First-principles data

In experiments on unstrained InAs (F-43m), the highest zone-centre phonon is 221.8 cm⁻¹ (polycrystal, 295 K, micro-Raman).
Q: What does r2SCAN meta-GGA give for rock salt InAs (Fm$\bar{3}$m) (uniaxial [110] strain of -4.5%) (remark: without LO-TO splitting)?
A: The maximum zone-center phonon frequency (no LO-TO splitting) is 130 1/cm.

Task: estimate the PBEsol+DMFT result for Cr2AlC (C2/m).
Answer: maximum dynamically screened moment of a d shell in the paramagnetic state 0.511 μ_B, largest unscreened (instantaneous) d-shell local moment 1.962 μ_B and quasiparticle mass renormalisation 1.435

Task: estimate the MACE-MPA-0 (machine-learned potential) result for rhombohedral NaAlPb$_2$O$_6$ (R3) (fixed NaFePb$_2$O$_6$ cell) (remark: without LO-TO splitting).
Answer: maximum zone-center phonon frequency (no LO-TO splitting) 566 1/cm

Task: estimate the PBEsol+DMFT result for orthorhombic Hf$_2$MnNi (Immm).
Answer: maximum dynamically screened moment of a d shell in the paramagnetic state 0.238 μ_B, largest unscreened (instantaneous) d-shell local moment 1.835 μ_B and quasiparticle mass renormalisation 1.273

Task: estimate the r2SCAN meta-GGA result for BaZnGa (Imm2).
Answer: density 5.734 g/cm3, average nearest-neighbor distance 2.946 Å, length of lattice vector a 4.815 Å, b-axis length 8.172 Å, c-axis length 8.021 Å and average distance from the Ba site to the atoms in its nearest-neighbour shell 3.555 Å

Task: estimate the DFT-LDA result for hexagonal YNiP (P6$_3$/mmc).
Answer: computed band gap E$_g$ 0.00 eV

Task: estimate the PET-OMat-S (machine-learned potential) result for orthorhombic In$_3$BP$_3$Sb (Amm2).
Answer: volume 24.3 Å^3/atom

Task: estimate the SevenNet-0 (machine-learned potential) result for tetragonal PtNiAl$_2$ (I$\bar{4}$m2).
Answer: softest optical mode frequency at q = 0 (negative if unstable) 97.98 1/cm